compound  space group  case  theory  remark  calculated widest gap near the Fermi level [eV]  calculated gap between filled and empty levels [eV]  observed
wolframite-type NiMoO4  P2/c  Be substituting for Ni, 1 in 4  DFT (r2SCAN)  not the ground state  1.635  1.635  undoped NiMoO4 (P2/c): band gap 1.7 eV (polycrystal, 295 K, optical reflectance edge)
FrZnAs  P63/mmc  neutral Li interstitial, 24-atom cell  hybrid DFT (HSE06)  -  0.206  0.000  -
Ba2LuBiO6  C2/m, monoclinic  neutral oxygen vacancy (5-fold site), supercell size: 30 atoms  DD-r2SCANH  doubtful: the cell, or its vacuum, may be too small for this result  3.086  3.086  -
ordered Ge0.5Si0.5O2  P-42_1m, tetragonal  neutral oxygen vacancy (next to 2 Ge and 1 Si), supercell size: 24 atoms  B3LYP  -  4.637  4.637  -